lanthanum titanium rhodium silicide La<sub>2</sub>TiRh<sub>4</sub>Si<sub>3</sub> (C222, orthorhombic), zinc replacing silicon (4-fold site), 1/9 substitution | rev-vdW-DF2 (remark: doubtful: it includes the strain energy of another functional's geometry) | ΔE<sub>sub</sub>: 1.14 eV
Ag9Cu (P4/mmm), (110) surface, 8.1 Å film | EAM (force field) | E<sub>surf</sub>: 0.95 J/m2
NbW2Mo2S10 (Cm), sheet, 1 layer | DFT (LDA) | vacuum work function: 6.09 eV
Li4HF3 (Pm-3m), O substituting for F, 1 in 12 | SevenNet-0+D3(BJ) (machine-learned potential) | ΔE<sub>sub</sub>: 2.34 eV
Br<sub>2</sub>Li<sub>4</sub>O(100) surface (I4/mmm, tetragonal), 7.8 Å slab | DFT-HSE06 | electron affinity χ: 1.48 eV
silica (C2, monoclinic), antimony replacing silicon (site 4 of 4), 12.5% Sb doping | DD-RSH-CAM (remark: doubtful) | calculated width of the largest electronic gap close to E<sub>F</sub>: 5.525 eV [experiment: undoped SiO2 (amorphous): band gap 8.9 eV (approximate)]
Ag2SnSTe2 (Cmc21), (100) surface, 13.2 Å film | DFT-HSE06 | electron affinity χ: 4.36 eV
AsGeNiZr(100) surface (P4/nmm, tetragonal), 5.6 Å slab | DFT-HSE06 | density of states within about 0.2 eV of the Fermi energy: 0.659 states/eV per atom
calcium zirconate(010) surface (Cmcm, orthorhombic), 10.3 Å slab | DFT-HSE06 | E<sub>surf</sub>: 1.59 J/m2
ε-nickel nitride, phosphorus replacing nitrogen, 16.7% P doping | DFT (LDA) | density of states within about 0.4 eV of the Fermi energy: 0.657 states/eV per atom
aluminum niobate (I4<sub>1</sub>md, tetragonal) | DFT-r2SCAN | lattice constant a: 6.467 Å | lattice parameter c: 5.918 Å
niobium selenide Nb<sub>3</sub>Se<sub>2</sub> (I4/mmm, tetragonal), nanosheet, layer count 1 | optB88-vdW | cleavage energy E<sub>cl</sub>: 0.47 J/m2
intermetallic NiAuIn<sub>2</sub>(10-10) surface (P-3m1, trigonal), 7.2 Å slab | DFT-r2SCAN | vacuum work function: 4.01 eV
HfCu4Zn4 (I4/mmm) | PET-MAD-S 1.6 (machine-learned potential) (remark: doubtful: it relaxed to a cell whose proportions differ from the given one's by over 8%) | G<sub>Hill</sub>: 38.63 GPa | E<sub>VRH</sub>: 104.0 GPa | elastic stiffness coefficient c<sub>11</sub>: 158.4 GPa | elastic stiffness coefficient c<sub>12</sub>: 69.42 GPa | elastic stiffness coefficient c<sub>13</sub>: 107.5 GPa | elastic stiffness coefficient c<sub>33</sub>: 138.2 GPa
Pd2Ga2Al (P-3m1), (0001) surface, 10.3 Å film | DFT-HSE06 (remark: doubtful: it includes the strain energy of another functional's geometry) | E<sub>surf</sub>: 1.31 J/m2
intermetallic Ba<sub>5</sub>Ga<sub>2</sub>Al<sub>3</sub>Sn (P-6m2, hexagonal), thallium replacing gallium, 1/6 substitution | DFT-HSE06 | ΔE<sub>sub</sub>: 0.23 eV
intermetallic Au<sub>4</sub>Al<sub>3</sub>(110) surface (I4/mmm, tetragonal), 4.9 Å slab | SCAN+rVV10 | density of states within about 0.2 eV of the Fermi energy: 0.342 states/eV per atom
titanium niobium germanide Ti<sub>2</sub>NbGe<sub>6</sub>, thin film exposing the (001) face, ~14 Å thick ({0001} of the parent hexagonal lattice), outermost Ti replaced by Hf | optB88-vdW | calculated energy band gap: 0.00 eV
intermetallic TaW<sub>4</sub>Mo<sub>5</sub> (P4/mmm, tetragonal) | DFT-PBEsol | enthalpy of formation: -0.06 eV atom⁻¹
C54 titanium digermanide | DFT-PBEsol | lattice constant a: 5.002 Å | b: 8.525 Å | lattice parameter c: 8.727 Å | crystal density: 6.894 g/cm³ | nearest-neighbor distance averaged over all atoms: 2.607 Å | separation of the closest pair of atoms: 2.607 Å [experiment: a = 8.618, b = 5.037, c = 8.796 Å (powder XRD, on the paper's own axes), density 6.69 g/cm³ (TiSi2 type, X-ray)]
intermetallic Pt<sub>5</sub>PdZn<sub>2</sub> (Pbam, orthorhombic), neutral platinum vacancy defect (site 2 of 3), 32-atom supercell | r2SCAN+SOC | density of states within about 0.4 eV of the Fermi energy: 0.755 states/eV per atom
tantalum nitride Ta<sub>4</sub>N<sub>3</sub> (Fmmm, orthorhombic) | DFT-r2SCAN | volume per atom: 11.8 Å3/atom
intermetallic TaRuCu<sub>2</sub> (I4/mmm, tetragonal) | HISS | density of states within about 0.4 eV of the Fermi energy: 0.278 states/eV per atom
intermetallic Au<sub>5</sub>Cu(10-10) surface (P-62m, hexagonal), 12.7 Å slab | PET-OMat-S (machine-learned potential) | E<sub>surf</sub>: 0.89 J/m2